DFT results

PET-OMat-S (machine-learned potential) gives Ta2NbC3 (space group C2/m) (C2/m order) an atomic volume of 11.3 Å^3/atom.

DFT-LDA predicts that boron monophosphide (space group P-6m2) (started as WC type) has an atomic volume of 10.0 Å^3/atom. Measurements on BP (F-43m) find a volume of 11.68 Å³/atom (diffraction).

SevenNet-0 (machine-learned potential) predicts that CoAg2Cu (space group Pmm2) (at 9 GPa) has an atomic volume of 14.0 Å^3/atom.

EAM (force field) predicts that ordered Mo0.25W0.75 (space group Fm-3m) (+1% biaxial strain in the (001) plane) has an atomic volume of 16.1 Å^3/atom.

DFT (PBE) gives ordered CuAl0.5Ga0.5O2 (space group P-3m1) (-3% biaxial strain in the (0001) plane) an atomic volume of 10.3 Å^3/atom.

MACE-MPA-0 (machine-learned potential) gives Mg2 Sc1 (space group P63/mmc) an atomic volume of 23.6 Å^3/atom.

PBE+D3(BJ) predicts that Bi2 Sb4 Se2 Te7 (space group Cm) (+3% biaxial strain in the (100) plane) has an atomic volume of 32.5 Å^3/atom.

r2SCAN meta-GGA predicts that face-centered cubic niobium metal has an atomic volume of 18.6 Å^3/atom. In the lab, Nb (Im-3m) shows a volume of 18.56 Å³/atom (diffraction).

MACE-MPA-0 (machine-learned potential) gives ordered Al0.625In0.125Ga0.25Sb0.25As0.75 (space group Pm) an atomic volume of 25.6 Å^3/atom.

DFT (PBEsol) predicts that zinc(II) selenide (space group R3m) (+0.5% biaxial strain in the (0001) plane) has an atomic volume of 22.6 Å^3/atom. In the lab, unstrained ZnSe (F-43m) shows a volume of 22.55 Å³/atom (diffraction).

r2SCAN meta-GGA gives ordered In0.4Ga0.6As (space group R3m) an atomic volume of 25.1 Å^3/atom.

LAK predicts that cubic perovskite lead metastannate has an atomic volume of 13.8 Å^3/atom. When PbSnO3 (Fd-3m) is measured, the volume is 15.39 Å³/atom (diffraction).

PET-OMat-S (machine-learned potential) predicts that N4 Ti2 V1 Zr1 (space group P2/m) has an atomic volume of 10.1 Å^3/atom.

PET-MAD-S 1.6 (machine-learned potential) gives ordered Ga0.75Al0.25As (space group Pm) (-2% biaxial strain in the (001) plane) an atomic volume of 22.1 Å^3/atom.

DFT (PBE) gives O6 Pb1 Sr1 Ti2 (space group Imm2) (+1.5% uniaxial strain along [001]) an atomic volume of 12.8 Å^3/atom.

SevenNet-0 (machine-learned potential) predicts that β-manganese(II) pyrovanadate has an atomic volume of 13.4 Å^3/atom. As measured, Mn2V2O7 (C2/m) has a volume of 12.85 Å³/atom (diffraction).

MACE-MPA-0 (machine-learned potential) gives ordered Ba3Si0.5Ge0.5O5 (space group I-42m) (+1% biaxial strain in the (110) plane) an atomic volume of 18.1 Å^3/atom.

PET-OMat-S+D3(BJ) (machine-learned potential) gives ordered Hf0.5Zr0.25Ti0.25O2 (space group C222) (+4.5% biaxial strain in the (001) plane) an atomic volume of 13.9 Å^3/atom.

LAK gives Ge1 Ru1 (space group P63/mmc) an atomic volume of 19.3 Å^3/atom.

rev-vdW-DF2 gives ordered SnW0.5Mo0.5Se4 (space group Imm2) (-1.2% uniaxial strain along [001]) an atomic volume of 22.9 Å^3/atom.

DFT (PBE) predicts that Hf2 O6 Pb1 Sn1 (space group P4/mmm) (at 6 GPa) has an atomic volume of 13.6 Å^3/atom.

PET-OMat-S (machine-learned potential) gives Al1 Ga1 In1 Sb3 (space group Imm2) an atomic volume of 32.2 Å^3/atom.

PET-OMat-S (machine-learned potential) gives Ba1 Hf2 O6 Pb1 (space group P4/mmm) (at 5 GPa) an atomic volume of 14.2 Å^3/atom.

GFN1-xTB (tight binding) gives zinc-blende Sn0.5Si0.5 (-1.5% biaxial strain in the (111) plane) an atomic volume of 27.0 Å^3/atom.